Computed values

Compound & Space group & System & Theory & Volume [Å³/atom] & experiment \\
\hline
SiGe & Cm & at 1 GPa & Tersoff (force field) & 21 & - \\
Co$_2$PtPd & P4mm & -2.4% biaxial strain in the (110) plane & PBE & 13 & - \\
TiTlAlAs$_2$ & P$\bar{4}$m2 & - & PBE & 26 & - \\
Zn2SSe & P3m1 & +0.5% uniaxial strain along [0001] & Stillinger-Weber (force field) & 21 & - \\
In$_8$N$_7$As & Cm & -1% biaxial strain in the (100) plane & PBE & 17 & - \\
YNiSn2O7 & Cmme & - & PBE+U & 12 & - \\
Sn$_2$SSe & Pmn2$_1$ & - & LDA & 24 & - \\
AuIn4 & C2/m & - & PET-OMAD-S (machine-learned potential) & 24 & - \\
MnFe$_3$B$_4$ & Pm & -2% biaxial strain in the (001) plane & PBEsol & 8 & - \\
ZrMoN2 & P3m1 & - & PET-OMat-S (machine-learned potential) & 11 & - \\
MgCd$_2$ZnO$_4$ & P3m1 & -1% biaxial strain in the (11-20) plane & MACE-MPA-0 (machine-learned potential) & 14 & - \\
CsCl-type cesium auride & - & -1.2% uniaxial strain along [001] & r2SCAN+D3(BJ) & 37 & unstrained CsAu (Pm-3m): volume = 38.71 Å³/atom (diffraction) \\
ScZrCo$_2$In & Cmmm & at 7.5 GPa & PET-OMat-S (machine-learned potential) & 16 & - \\
Rb$_2$SrSnIBr$_5$ & Pmmm & - & PET-OMat-S+D3(BJ) (machine-learned potential) & 42 & - \\
GeSi2S & Cm & at 1.5 GPa & rev-vdW-DF2 & 21 & - \\
NbAsI & Cm & -4.5% uniaxial strain along [100] & PET-OMat-S (machine-learned potential) & 27 & - \\